| Compound | Space group | Case | Method | Volume [Å³/atom] | experiment |
|---|---|---|---|---|---|
| AgCuAl | I4mm, tetragonal | - | HSEsol | 14.2 | - |
| ordered In$_2$CS$_{0.5}$Se$_{0.5}$ | I$\bar{4}$, tetragonal | - | PET-OMAD-S (machine-learned potential) | 21.2 | - |
| SrSeS | Cmcm, orthorhombic | - | rev-vdW-DF2 | 26.8 | - |
| NaBiSeTe | R3m, rhombohedral | - | r2SCAN | 29.8 | - |
| ZrS | Cmcm | - | PBEsol | 17.1 | ZrS (P4/nmm): volume = 19.88 Å³/atom (diffraction) |
| LaLi$_2$InO$_4$ | P$\bar{3}$m1, trigonal | - | HSE06 | 15.6 | - |
| NaNCO | R3m, rhombohedral | - | SevenNet-0 (machine-learned potential) | 14.7 | volume = 13.93 Å³/atom (diffraction) |
| CsHgBrICl | P2$_1$/m, monoclinic | - | r2SCAN | 43.2 | - |
| wurtzite InSb | - | - | rev-vdW-DF2 | 36.7 | InSb (F-43m): volume = 34.12 Å³/atom (diffraction) |
| ordered Mg$_{0.5}$Zn$_{0.5}$PbAs$_2$ | I$\bar{4}$, tetragonal | - | MACE-MPA-0 (machine-learned potential) | 28.5 | - |
| CaCdF4 | P4/mmm | 1 + 1 superlattice | PET-MAD-S 1.6 (machine-learned potential) | 13.2 | - |
| MgHgBeS$_3$ | Imm2, orthorhombic | (001) in-plane biaxial strain of -1.5% | PET-OMAD-S (machine-learned potential) | 19.9 | - |
| anti-NiAs-type NbN | - | uniaxial strain ε = -0.75% along [1$\bar{1}$00] | r2SCAN | 10.6 | unstrained NbN (P63/mmc): volume = 10.55 Å³/atom (diffraction) |
| SiGe13 | I-4m2 | - | r2SCAN | 22.6 | - |
| ordered AlTeBr$_{0.25}$Cl$_{0.25}$I$_{0.5}$ | P1, triclinic | - | MACE-MPA-0+D3(BJ) (machine-learned potential) | 33.9 | - |
| ordered Ga$_{0.8}$Al$_{0.2}$N | I$\bar{4}$m2, tetragonal | 2 GPa | PET-OMat-S+D3(BJ) (machine-learned potential) | 11.2 | - |